First-principles data

1. Ag2AlBO4 [P21/c, no. 14]: r2SCAN density 5.05 g/cm³, energy above competing phases 68 meV/atom, cohesive energy 5.23 eV/atom
2. Mn2FeRuO6 [R3]: r2SCAN+U formation energy -1.68 eV per atom
3. K8LiV4Mn3H24 [Pm-3m]: r2SCAN+rVV10 largest atomic moment 3.44 μB, magnetisation 0.49 T, size of the spin polarisation at Fermi level 100 %, lead of parallel spins over the best other order -34 meV per magnetic atom
4. Co2Zr2TaN5 [P21/m]: r2SCAN formation energy -1.10 eV per atom
5. CrO6V3 [Ia-3, no. 206]: r2SCAN+U bulk modulus 216 GPa
6. Ba2O6TiV [I41/amd, no. 141], double counting: following, bands: r2scan, kelvin: 600: r2SCAN+DMFT at 600 K magnetic ions' share of the states at the poorer edge of the gap by DMFT, taken as 0 if there is no gap or a wide band sets it 0.00 %
7. NiAs-type MnSe: HSE06 mean altermagnetic splitting in HSE06 0.282 eV
8. AlAsO6Zn2 [Cm, no. 8]: r2SCAN+rVV10 theoretical band gap 0.74 eV
9. Mo3Ni2O8 [P63mc, no. 186]: r2SCAN+U+rVV10 (remark: the magnetic order is undecided) largest atomic moment 1.70 μB, magnetisation 0.33 T, lead of parallel spins over the best other order -1 meV per magnetic atom [lab value: ordered moment = 1.47 μB (hexagonal, polar honeycomb M2Mo3O8 type, single crystal, for Ni, 2 K, single-crystal neutron diffraction)]
10. Cu4O5W [I4, no. 79]: r2SCAN theoretical least direct gap 0.35 eV
11. Pd2RuSnTe6 [Pm, no. 6]: r2SCAN+rVV10 formation energy -0.34 eV per atom
12. MoNaO6Si2 [P-1, no. 2]: r2SCAN net magnetic moment 0.00 μB per atom
13. CoMoNiS4 [Pm, no. 6]: r2SCAN+rVV10 volume 16.0 Å³ per atom
14. B2Si [C222, no. 21], non-spin-polarized: r2SCAN density 2.31 g/cm³, cohesive energy 5.62 eV/atom, states at Fermi level 0.342 per eV per atom
15. Li2Ru2Ge2B [I4mm]: r2SCAN formation energy -0.26 eV per atom
16. VBi3 [Cmce]: r2SCAN+rVV10 largest atomic moment 2.40 μB, magnetisation 0.00 T, size of the spin polarisation at Fermi level 0.00 %, lead of parallel spins over the best other order -162 meV per magnetic atom